Benchmark for SmAlGe (I41md)

Lattice constant a
- calculated, PBE: 4.304 Å
- calculated, LDA: 4.182 Å
- expt.: 4.193 Å (LaPtSi-type tetragonal, 300 K, powder XRD)

Lattice constant c
- calculated, PBE: 14.9 Å
- calculated, LDA: 14.61 Å
- expt.: 14.573 Å (LaPtSi-type tetragonal, 300 K, powder XRD)